Computed values

Q: What does r2SCAN meta-GGA give for ordered MnSb0.25As0.75 (P-6m2, #187)?
A: The volume is 18.5 Å³ per atom.

Q: What does r²SCAN+U give for Li2NiTiO4 (P2/m, #10)?
A: The volume is 9.0 Å³ per atom.

Task: estimate the r²SCAN+rVV10 result for Ba2RuO3 (Immm, #71).
Answer: volume 17.3 Å³ per atom

Task: estimate the r2SCAN meta-GGA result for Zn3WN4 (Pmn21, #31).
Answer: volume 12.2 Å³ per atom

Q: What does r2SCAN meta-GGA give for PtIn31S32 (P1, #1)?
A: The volume is 24.1 Å³ per atom.

Q: What does r²SCAN+rVV10 give for K3NaW2O8 (C2/c)?
A: The volume is 16.5 Å³ per atom.
Experiment gives it a volume of 17.39 Å³/atom (293 K, diffraction).

Task: estimate the r2SCAN meta-GGA result for Zr5FeSb3 (P63/mcm) (no spin).
Answer: volume 20.8 Å³ per atom

Task: estimate the r²SCAN+rVV10 result for Ni3Zn (Pm-3m, #221).
Answer: volume 10.9 Å³ per atom

Task: estimate the r²SCAN+rVV10 result for K2ZnO2 (Ibam, #72).
Answer: volume 16.4 Å³ per atom

Q: What does r²SCAN+rVV10 give for Li2Rh2C (P4/mmm)?
A: The volume is 12.6 Å³ per atom.

Q: What does r2SCAN meta-GGA give for CoSb3 (Im-3)?
A: The volume is 23.2 Å³ per atom.
In experiments on it, the volume is 23.05 Å³/atom (diffraction).

Task: estimate the r2SCAN meta-GGA result for GdTa3O9 (P21/m).
Answer: volume 12.6 Å³ per atom